{"formula": "MgZnO2", "sg": "Pmn21", "xc": "r²SCAN", "remark": "doubtful: it includes the strain energy of another functional's geometry", "formation enthalpy [eV/atom]": -2.29}
{"formula": "Zn₂TiSiO₆", "sg": "R3, #146", "xc": "PBEsol", "formation enthalpy [eV/atom]": -2.34}
{"formula": "AlSb", "sg": "F-43m", "case": "+3% biaxial strain in the (001) plane, other dimensions held", "observed": "unstrained AlSb (F-43m): electronic permittivity = 10.24", "xc": "LDA", "remark": "doubtful", "average electronic part of the relative permittivity": 12.73}
{"formula": "Hg3GaN", "sg": "Pm-3m", "xc": "SevenNet-0 (machine-learned potential)", "remark": "without LO-TO splitting", "maximum zone-center phonon frequency (no LO-TO splitting) [1/cm]": 140}